{"compound": "cesium antimonide (Cs₃Sb)", "space_group": "Fm3̄m", "system": "at 2 gigapascals", "method": "LDA", "remark": "without LO-TO splitting", "maximum zone-center phonon frequency (no LO-TO splitting) [cm⁻¹]": 96}
{"compound": "H₂NiO₂", "space_group": "P3m1", "method": "rev-vdW-DF2", "remark": "not the ground state", "mean atomic volume [Å3/atom]": 8.1, "experiment": "H2NiO2 (P-3m1): volume 7.80 Å³/atom (293 K, diffraction)"}
{"compound": "Sc5Al3N8", "space_group": "P2/m", "system": "Pm order with 54% unlike pairs", "method": "PBE", "mean atomic volume [Å3/atom]": 10.6}
{"compound": "ZnSnAl4O8", "space_group": "C2/m", "method": "PBEsol", "remark": "doubtful", "m_h* (harmonic average over directions) [mₑ]": 1.387}
{"compound": "θ-tantalum nitride", "method": "PBE", "mean atomic volume [Å3/atom]": 10.9, "experiment": "volume 10.78 Å³/atom (diffraction)"}
{"compound": "MnP-type PdSn", "system": "-0.5% (010) biaxial strain", "method": "PBEsol", "mean atomic volume [Å3/atom]": 18.9, "experiment": "unstrained PdSn (Pnma): volume 18.74 Å³/atom (diffraction)"}
{"compound": "NaLiSbNbS6", "space_group": "R3", "system": "+1.5% uniaxial strain along [0001]", "method": "PBE", "average lateral strain [%]": -0.083}
{"compound": "PbCdSe2", "space_group": "R-3m", "system": "+3% biaxial strain in the (0001) plane", "method": "r2SCAN", "m_h* (harmonic average over directions) [mₑ]": 0.349, "strain energy [meV/atom]": 12.48, "mean in-plane stress (negative in compression) [GPa]": 2.489}